formula  symmetry  system  experimental value  method  remark  atomic volume [Å³ per atom]
rutile MgF2  P42/mnm, #136  -3% uniaxial strain along [100]  unstrained MgF2 (P42/mnm): volume = 10.88 Å³/atom (diffraction)  DFT-PBEsol  -  10.8
Si4C3Ge  P3m1, #156  -  -  vdW-DF-cx  -  13.5
Sn2SiC  R3m, #160  at 2 GPa  -  DFT (LDA)  -  18.6
CrMoC2  R-3m  +1% biaxial strain in the (0001) plane  -  MACE-MPA-0 (machine-learned potential)  -  9.4
ordered Sn0.3Ge0.6Si0.1  R3m, #160  -  -  GFN1-xTB (tight binding)  -  26.4
bcc W  -  -  volume = 15.85 Å³/atom (diffraction)  DFT (r2SCAN)  -  15.7
B2 CoFe  Pm-3m  -  volume = 11.66 Å³/atom (diffraction)  rSCAN  -  11.3
TiO2  P6222, #180  -  TiO2 (P42/mnm): volume = 10.41 Å³/atom (diffraction)  Buckingham (force field)  -  21.4
ordered Mg0.5Zn0.5O  R3m, #160  +1.2% biaxial strain in the (0001) plane  -  DFT (r2SCAN)  -  12.0
ordered Hf0.5Zr0.5O2  P-4m2, #115  -0.8% biaxial strain in the (110) plane  -  DFT-PBEsol  -  10.8
ordered Ga0.5In0.5As0.5Sb0.5  P3m1, #156  -0.75% biaxial strain in the (0001) plane  -  DFT-PBE  -  29.5
FePd  Pm-3m, #221  -  -  rev-vdW-DF2  not the ground state  13.8